In experiments on Ga2AlN3 (alloy, P63mc), the band gap is 4.09 eV (film, photoluminescence peak). r²SCANh predicts that a neutral aluminum antisite on the gallium site (Al(Ga)) (site 3 of 4) in Ga2AlN3 in No. 6 (24-atom supercell) has a calculated max. energy gap near EF of 3.794 eV and a calculated highest occupied to lowest unoccupied eigenvalue gap of 3.794 eV.
GAM predicts that Zn3SeTe2(0 1 0) surface in No. 9 (film thickness 18.8 Å) has an electron affinity χ of 3.69 eV.
DFT-LDA predicts that a ruthenium substitutional on silicon (Ru(Si)) in orthorhombic SiS2 (site fraction 1/16) has a total spin moment per cell of 2 μB and a highest spin moment of any atom of 1.064 μB.
SevenNet-l3i5 (machine-learned potential) predicts that an yttrium substitutional on lutetium (Y(Lu)) in LuPdSn in No. 157 (site fraction 1/9) (remark: doubtful: it relaxed to a cell whose proportions differ from the given one's by over 8%) has a substitution energy of -0.13 eV.
r²SCAN+D3(BJ)-ATM gives a neutral vacant oxygen site (Va(O)) in CaCu7O12 in No. 204 (40-atom supercell) an average DOS within approximately ±0.4 eV of the Fermi level of 0.423 states/eV per atom.
DFT (PBEsol) gives a cadmium substitutional on aluminum (Cd(Al)) (next to 5 Al and 6 Cu) in η2-AlCu (site fraction 1/15) an average DOS within approximately ±0.4 eV of the Fermi level of 0.200 states/eV per atom.
DFT (r2SCAN) gives Be substituting for Mn in AlB2-type MnB2 in P6/mmm (1 in 8) an average DOS within approximately ±0.4 eV of the Fermi level of 0.152 states/eV per atom, a near-EF spin polarization of -9.00 %, a total spin moment per cell of 4.505 μB and a highest spin moment of any atom of 3.212 μB.
MS1 predicts that a neutral K vacancy in KAuS3 in C2/c (30-atom cell, from the pure elements) (remark: doubtful: it includes the strain energy of another functional's geometry) has an E_form of 3.37 eV.